According to HSE06+D3(BJ), C14H16N2O6 (P-1) has a computed VBM–CBM gap of 2.60 eV. At the TPSS level, tetragonal Nb2Mn (I4/mmm) shows a computed VBM–CBM gap of 0.00 eV. At the DFT (r2SCAN) level, hexagonal Lu6MnAs2 (P-62m) (in the Sc6MnAs2 lattice) shows a computed VBM–CBM gap of 0.00 eV. According to hybrid DFT (HSE06), cubic BaSrAgBi (F-43m) has a computed VBM–CBM gap of 0.25 eV. At the hybrid DFT (HSE06) level, orthorhombic LiNaAl2Se4 (Amm2) shows a computed VBM–CBM gap of 2.82 eV. At the hybrid DFT (HSE06) level, tetragonal Ge2SiN4 (I-42d) (+2% strain applied along the [001] axis) shows a computed VBM–CBM gap of 4.34 eV. According to SCAN+rVV10, C14H12N2S4 (P-1) has a computed VBM–CBM gap of 0.94 eV. At the HSE06+D3 level, monoclinic niobium oxide dibromide (C2/m) shows a computed VBM–CBM gap of 1.64 eV. At the DFT (PBEsol) level, monoclinic calcium metavanadate (C2/m) (-0.5% strain applied along the [010] axis) shows a computed VBM–CBM gap of 2.80 eV. According to hybrid DFT (HSE06), rhombohedral NaScS2 (R-3m) (+3% strain applied along the [11-20] axis) has a computed VBM–CBM gap of 2.67 eV. According to hybrid DFT (HSE06), rhombohedral Ag3TeO3F3 (R3) (remark: doubtful: it relaxed to a cell whose proportions differ from the given one's by over 8%) has a computed VBM–CBM gap of 1.89 eV. According to DD-r2SCANH, LuGaCl6 (C2) has a computed VBM–CBM gap of 6.66 eV. At the DD-r2SCANH level, tetragonal lithium disulfide (I4/mmm) shows a computed VBM–CBM gap of 3.39 eV. According to DFT (PBEsol), tetragonal SnGeSe2 (P4/mmm) has a computed VBM–CBM gap of 0.00 eV. According to r2SCAN0, Ge2Se5 (C2/m) has a computed VBM–CBM gap of 2.28 eV. According to GLLB-SC, trigonal Zn4S2SeTe (P3m1) (-2% strain applied along the [0001] axis) has a computed VBM–CBM gap of 1.01 eV. At the DFT (PBEsol) level, Hf2MnPt9 (P4/mmm) (spins alternating (100) planes) shows a computed VBM–CBM gap of 0.00 eV. According to DFT (LDA), In2Al5As4Bi3 (R3m) has a computed VBM–CBM gap of 0.00 eV. According to mBJ, tetragonal Be4MgTe5 (I-4m2) has a computed VBM–CBM gap of 2.69 eV. At the r2SCAN+D3(BJ) level, 3R-molybdenum diselenide (uniaxial ε_[0001] = +2%, ε⊥ = 0) shows a computed VBM–CBM gap of 1.08 eV. When MoSe2 (R3m) is measured, the optical gap is 1.54 eV (nanostructure, 1 layer, photoluminescence). At the r2SCAN0 level, trigonal CdMg7S5Se3 (P3m1) shows a computed VBM–CBM gap of 4.33 eV. According to rev-vdW-DF2, trigonal Sn3Pt2Se10 (P-3m1) ((0001)-plane biaxial strain: +1%) has a computed VBM–CBM gap of 0.00 eV. At the PBEsol+DMFT level, orthorhombic PdNO2F6 (Cmmm) shows a computed VBM–CBM gap of 0.00 eV. At the DFT (r2SCAN) level, orthorhombic RuFeIr4 (Pmmm) shows a computed VBM–CBM gap of 0.00 eV.